First-principles data

SrLa2S2F4 (I4/mmm) (+1% biaxial strain in the (001) plane, other dimensions held) was studied in DFT-PBEsol (remark: without LO-TO splitting), where its highest zone-center phonon frequency equals 368 cm⁻¹.
Nb2ZnCl6 (C2/m) (on the lattice of Nb2CdCl6) was studied in r2SCAN+D3(BJ), where its density of states within about 0.2 eV of the Fermi level equals 0.272 states/eV per atom.
Within DFT-PBEsol, FeIn (P6/mmm) is found to have a volume of 17 Å³ per atom.
NbNiAs (P-62m) was studied in MACE-MPA-0 (machine-learned potential) (remark: without LO-TO splitting), where its highest zone-center phonon frequency equals 240 cm⁻¹.
Within DFT-PBEsol, SrAg2PtGe (I4mm) is found to have a volume of 21 Å³ per atom.
CsK2SbO4 (I-42m) (at 5 GPa) was studied in DD-RSH-CAM, where its calculated band gap equals 7.2 eV.
pyrite PdSe2 was studied in SG4 (remark: without LO-TO splitting), where its highest zone-center phonon frequency equals 194 cm⁻¹. As measured, PdSe2 (orthorhombic puckered pentagonal layered, Pbca) has a highest zone-centre phonon of 271.5 cm⁻¹ (300 K, Raman).
Within DFT-PBEsol, Pd5InAs (P4/mmm) is found to have a resistivity at 300 K of 12 μΩ cm.
AgZn2InSe4 (I-42m) (on the lattice of AgZn2InS4) was studied in DFT-r2SCAN, where its mean distance to the nearest neighbour equals 2.390 Å and its mean distance from the Se site to its 4 nearest neighbours equals 2.426 Å.
LaIrSiP (P4/nmm) was studied in DFT-r2SCAN, where its resistivity at 300 K equals 43 μΩ cm.
Within DFT-HSE06, Ir2MgAl (P4/mmm) (remark: without LO-TO splitting) is found to have a highest zone-center phonon frequency of 394 cm⁻¹.
ZrSn2GeO8 (I-4) was studied in DFT-r2SCAN, where its volume equals 11 Å³ per atom.